compound & symmetry & system & expt. & method & result \\
\hline
TlCN & R3m & - & - & DFT-HSE06 & calculated E$_{g}$ (direct) 5.04 eV \\
RbCoO2 & C2/c & - & - & r²SCAN+U & magnetization M 0.00 μB per atom \\
TlAuS & Cmcm & - & - & DFT-HSE06 & calculated E$_{g}$ (direct) 1.09 eV \\
CsNaMn2As2 & P4/nmm & - & - & r²SCAN+rVV10 & ΔH$_{f}$ -0.66 eV/atom \\
Cu$_{3}$Fe$_{2}$O$_{8}$ & R3m & - & - & DFT-r2SCAN & cell volume per atom 10.5 Å³/atom \\
SrSm2BeO5 & Pna21 & - & - & DFT-HSE06 & cell volume per atom 12.2 Å³/atom \\
wurtz-stannite Li$_{2}$CdSnS$_{4}$ & - & - & volume 22.48 Å³/atom (296 K, diffraction) & DFT-HSE06 & cell volume per atom 22.9 Å³/atom \\
NiCr2TiO6 & R3 & - & - & r²SCAN+U & magnetization M 0.40 μB per atom \\
V$_{2}$(BO$_{3}$)(CO$_{3}$) & R32 & - & - & DFT-PBE & magnetization M 0.50 μB per atom \\
LiH$_{4}$BO$_{4}$ & P2 & - & - & r²SCAN+rVV10, at 0 K, by one route & spontaneous polarization P$_{s}$ 59.2 μC cm⁻² \\
K$_{2}$CoPdF$_{6}$ & P4/mmm & element: Pd & - & r²SCAN+U (U by linear response) & band-gap energy from the r²SCAN meta-GGA corrected only by its own linear-response Hubbard U 4.87 eV \\
Rb2ScSbS4 & R-3m & - & - & DFT-HSE06 & calculated band-gap energy 1.78 eV \\